We ran EAM (force field) on Al1 Co1 Cu2 (Immm, orthorhombic) (-0.75% equibiaxial strain in (001)) and found that its V/N is 12.7 Å^3/atom. We ran PET-OMat-S (machine-learned potential) on Si3 Sn1 (P3m1, trigonal) and found that its V/N is 23.9 Å^3/atom. When Ca5 O7 Zn2 (C2/m, monoclinic) is calculated with rigid-ion Morse (force field), the V/N is 12.4 Å^3/atom. When LaLuF6 (P2/m) is calculated with PET-MAD-S 1.6 (machine-learned potential), the V/N is 15.7 Å^3/atom. Measurements on Ni6MnO8 (Fm-3m) find a volume of 9.60 Å³/atom (diffraction). When murdochite-type Ni6MnO8 (Fm-3m, cubic) is calculated with DFT (PBE) (remark: not the ground state), the V/N is 9.9 Å^3/atom. When As1 Ta1 (P63/mmc, hexagonal) is calculated with DFT (PBE), the V/N is 17.6 Å^3/atom. We ran GFN1-xTB (tight binding) on C14 Ge1 Sn1 (P-4m2, tetragonal) and found that its V/N is 7.3 Å^3/atom. When Ge2 Hf1 O8 Zr1 (I-4, tetragonal) (-3% equibiaxial strain in (001)) is calculated with DFT (PBE), the V/N is 10.3 Å^3/atom. When Bi2 Sb2 Se3 Te3 (Cm, monoclinic) is calculated with PET-OMAD-S+D3(BJ) (machine-learned potential), the V/N is 28.5 Å^3/atom. When Co (Fm-3m) is measured, the volume is 11.17 Å³/atom (diffraction). We ran DFT (r2SCAN) on beta-Co and found that its V/N is 10.9 Å^3/atom. As measured, unstrained SiO2 (P3121) has a volume of 12.62 Å³/atom (diffraction). We ran DFT (PBEsol) on α-quartz SiO2 (-3% equibiaxial strain in (0001)) and found that its V/N is 12.2 Å^3/atom. When Co1 Ni3 Si8 (Pmmm, orthorhombic) (-1% equibiaxial strain in (001)) is calculated with GFN1-xTB (tight binding), the V/N is 14.4 Å^3/atom. When MgLi2In (Fm-3m) is calculated with PET-OMat-S (machine-learned potential), the V/N is 18.8 Å^3/atom. As measured, Co1 Ta2 (I4/mcm) has a volume of 15.49 Å³/atom (diffraction). We ran PET-OMat-S (machine-learned potential) on Co1 Ta2 (I4/mcm, tetragonal) and found that its V/N is 15.5 Å^3/atom. Experiment gives Ta (Im-3m) at ambient pressure a volume of 18.01 Å³/atom (diffraction). We ran DFT (PBE) on Ta (Im-3m, cubic) (under 4 GPa pressure) and found that its V/N is 17.9 Å^3/atom. We ran PET-OMat-S (machine-learned potential) on Co6 Nb1 Ta1 (P4/mmm, tetragonal) and found that its V/N is 12.1 Å^3/atom. When Hf1 O6 Pb2 Sn1 (Pmm2, orthorhombic) (-2% equibiaxial strain in (010)) is calculated with DFT (PBE), the V/N is 14.1 Å^3/atom. In the lab, SrZrO3 (Pnma) shows a volume of 13.79 Å³/atom (diffraction). When SrZrO3 (P4mm) is calculated with DFT (PBEsol), the V/N is 14.2 Å^3/atom. In the lab, unstrained Ag1 Al1 (R-3m) shows a volume of 17.18 Å³/atom (diffraction). We ran DFT (PBEsol) on Ag1 Al1 (P-6m2, hexagonal) ([0001] axis strained uniaxially by +2.4%) and found that its V/N is 16.4 Å^3/atom. When H1 I1 V1 (P63/mmc, hexagonal) is calculated with DFT (PBE), the V/N is 23.8 Å^3/atom. We ran DFT (PBE) on Bi1 La1 O6 Sc2 (R32, rhombohedral) and found that its V/N is 13.5 Å^3/atom. In experiments on unstrained BiI (C2/m), the volume is 39.78 Å³/atom (diffraction). When β-BiI (+4.5% equibiaxial strain in (001)) is calculated with PET-MAD-S 1.6+D3(BJ) (machine-learned potential), the V/N is 43.1 Å^3/atom. We ran MACE-MPA-0 (machine-learned potential) on zinc-blende SiSn and found that its V/N is 27.3 Å^3/atom. When Sr2NbPbO6 (P4/mmm) (at 12 GPa) is calculated with PET-OMat-S (machine-learned potential), the V/N is 14.3 Å^3/atom.